First-principles data

Ti3VWC5 [R3m], +1.5% shear strain between [0001] and [1-100]
functional: GFN1-xTB (tight binding)
E(ε) − E(0): 1.069 meV per atom
shear stress σs: 2.431 GPa

Ba3TiO5 [I4/mcm]
functional: DFT (PBE)
ΔEf: -2.90 eV per atom

AuMn [Pm-3m]
functional: DFT (PBEsol)
ρ_calc: 13.55 g/cc
avg. NN distance rNN: 2.717 Å
a: 3.137 Å
mean distance between the gold site and the 12 closest atoms: 2.857 Å
observed: a = 3.255 Å (β, CsCl type)

tetragonal molybdenum monoboride, -2.4% biaxial strain in the (001) plane
functional: AM05
remark: doubtful: the average over energy may be far from the value at the Fermi level itself, and can even change the other way
DOS near EF (about ±0.2 eV): 0.318 states/eV per atom

InAl3As4 [R3m], +1.6% biaxial strain in the (0001) plane, other dimensions held
functional: DFT (PBE)
harmonic mean of the directional hole effective masses: 0.157 mₑ
E(ε) − E(0): 5.809 meV per atom
average in-plane stress (tensile positive): 2.268 GPa

InAgTi2O6 [I-42m]
functional: r2SCAN meta-GGA
electron effective mass m*: 0.39 mₑ

HfZr2Nb2N5 [R3m], +0.8% biaxial strain in the (0001) plane
functional: r2SCAN meta-GGA
remark: doubtful: the k-mesh, or the interpolation on it, may be too coarse
minimum first-shell distance around N: 2.218 Å
longest N–X distance (X = first-shell neighbor): 2.320 Å

Au3Cu3Sn2 [Pm]
functional: DFT (PBE)
ΔEf: -0.03 eV per atom

germanium monoxide, isolated sheet
functional: DFT (PBE)
electron affinity (EA): 2.83 eV

WReS4 [Cm]
functional: r²SCAN+D3(BJ)
volume per atom: 17.8 Å^3/atom

L10 NiFe, -1.2% biaxial strain in the (001) plane
functional: MEAM (force field)
volume per atom: 11.3 Å^3/atom
observed: unstrained NiFe (P4/mmm): volume = 11.49 Å³/atom (diffraction)

ordered W0.5Mo0.5Se2, isolated sheet
functional: DFT (PBE)
ionization potential (IP): 5.22 eV